Compound & Space group & Theory & Net magnetic moment [μB per atom] & experimental value \\
\hline
Heusler Co2MnGa & Fm-3m & DFT-r2SCAN & 1.10 & saturation moment per atom 1.035 μB (5 K, magnetometry) \\
1T-VS₂ & - & r2SCAN+rVV10 & 0.33 & - \\
Ca2MnTiO6 & P21/c & r2SCAN+U & 0.00 & - \\
triclinic CuTiO₃ & P1̄ & DFT-r2SCAN & 0.00 & - \\